DFT results

According to HSE06@PBE, NaCl-type SrSe(110) surface (6.6 Å film) has a theoretical smallest direct gap of 2.013 eV. When bulk SrSe (NaCl type, Fm-3m) is measured, the smallest direct gap is 4.47 eV (single crystal, 2 K, direct gap at X point). According to GGA-PBEsol, HfZrO4(100) surface [I-4m2] (8.0 Å film) has a theoretical smallest direct gap of 4.309 eV. At the HSE level, α-V2O5 [Pmmn] shows a theoretical smallest direct gap of 3.611 eV. Measurements on it find a smallest direct gap of 2.3 eV (powder, diffuse reflectance). According to HSE06@PBE, the (100) surface of NaNO2 [Imm2] (3.5 Å film) has a theoretical smallest direct gap of 4.926 eV. In experiments on bulk NaNO2 (Imm2), the optical gap is 3.14 eV (293.15 K, optical absorption edge). According to HSE, rhombohedral BiI3 [R-3] has a theoretical smallest direct gap of 3.019 eV. In experiments on it, the smallest direct gap is 1.96 eV (single crystal, spectroscopic ellipsometry). According to HSE, a sheet of Sn3H (with F for the outermost H) (remark: doubtful: the k-points may have missed a band edge, or a crossing of bands) has a theoretical smallest direct gap of 0.189 eV. According to HSE06@PBE, 4H-CdI2 has a theoretical smallest direct gap of 3.208 eV. In experiments on CdI2 (P63mc), the smallest direct gap is 3.8 eV (at an unstated temperature, by optical reflectivity, on a single crystal). At the PBE+D3(BJ) level, InSe [R3m] shows a theoretical smallest direct gap of 0.314 eV. In experiments on InSe (R3m), the smallest direct gap is 1.35 eV (rhombohedral). At the HSE level, hexagonal InN(10-10) surface (6.2 Å film) shows a theoretical smallest direct gap of 1.341 eV. Experimentally, bulk InN (P63mc) has a band gap of 0.69 eV. At the HSE level, beta-LiGaO2 shows a theoretical smallest direct gap of 5.044 eV. Measurements on LiGaO2 (Pna21) find a band gap of 5.2 eV. At the HSE03 level, the (11-20) surface of CdZnO2 [P3m1] (6.8 Å film) shows a theoretical smallest direct gap of 2.074 eV. According to GGA-PBEsol, NaYS2(11-20) surface [R-3m] (3.9 Å film) has a theoretical smallest direct gap of 3.096 eV. According to HSE06@PBE, an atomically thin sheet of SnPtS4 [P2/m] (3 layers) has a theoretical smallest direct gap of 2.110 eV. According to PBE0@PBE, beta-GaS [P63/mmc] has a theoretical smallest direct gap of 3.267 eV. In the lab, it shows a smallest direct gap of 2.83 eV (single crystal, 298 K, E0 reflection peak at zone centre, possibly excitonic, same for both polarizations). At the HSE06@PBE level, Li2TaNbO6 [R-3] shows a theoretical smallest direct gap of 4.847 eV. According to SCAN, a (001)-oriented surface of villiaumite (NaF) (13.9 Å film) has a theoretical smallest direct gap of 6.589 eV. In experiments on bulk NaF (Fm-3m), the band gap is 11.5 eV (approximate). According to HSEsol, TiWO5(100) surface [Pmn21] (7.6 Å film) has a theoretical smallest direct gap of 3.807 eV. At the HSE level, TiSiC2(11-20) surface [P3m1] (4.9 Å film) shows a theoretical smallest direct gap of 1.294 eV. According to HSE06@PBE, LaAlO3(100) surface [I4/mcm] (10.8 Å film) has a theoretical smallest direct gap of 5.518 eV. When bulk LaAlO3 (R-3c) is measured, the band gap is 5.6 eV (single crystal, optical measurement). According to HSE06@PBE, a sheet of ZrSSe [P3m1] (2 layers) has a theoretical smallest direct gap of 2.246 eV. According to r2SCAN+D3(BJ), an atomically thin sheet of rhombohedral Sb2Te3 (3 layers) has a theoretical smallest direct gap of 0.486 eV. At the HSE level, a (001) slab of HfTiO4 (about 7 Å thick (on the ordered crystal's own axes), with Te for the outermost O) shows a theoretical smallest direct gap of 1.316 eV. At the GGA-PBE level, FePdAs2Se2 [P21] shows a theoretical smallest direct gap of 0.470 eV. At the LDA level, Pb3SeTe2(10-10) surface [P-3m1] (11.6 Å film) shows a theoretical smallest direct gap of 0.420 eV. At the GGA-PBE level, InAlSb2(11-20) surface [R3m] (9.1 Å film) shows a theoretical smallest direct gap of 1.007 eV. According to HSE06@PBE, rutile GeO2(110) surface (15.9 Å film) has a theoretical smallest direct gap of 2.874 eV. As measured, bulk GeO2 (rutile, P42/mnm) has a band gap of 4.68 eV. According to HSE06@PBE, a sheet of Ge2SeTe [Pmc21] (2 layers) (remark: doubtful: the cells may differ in a second way, such as a distortion that only some of them made, so their differences needn't come from the stated change) has a theoretical smallest direct gap of 0.877 eV. According to HSE06@PBE, a sheet of β-GaSe [P63/mmc] (2 layers) has a theoretical smallest direct gap of 2.300 eV. Experiment gives bulk GaSe (P63/mmc) a smallest direct gap of 1.97 eV (powder, diffuse reflectance). At the HSE06@PBE level, the (001) surface of AlH3 [Pnnm] (8.6 Å film) shows a theoretical smallest direct gap of 3.448 eV. In the lab, bulk AlH3 (R-3c) shows an optical gap of 3.72 eV (powder, UV-vis diffuse reflectance absorption edge). At the PBEsol+D3 level, Mg3ZnCd2Te6(010) surface [Cm] (6.8 Å film) shows a theoretical smallest direct gap of 2.060 eV. At the GGA-PBE level, antifluorite Na2S(110) surface (13.9 Å film) shows a theoretical smallest direct gap of 2.320 eV. According to GLLB-SC, GeSiN2O [P21] has a theoretical smallest direct gap of 5.880 eV.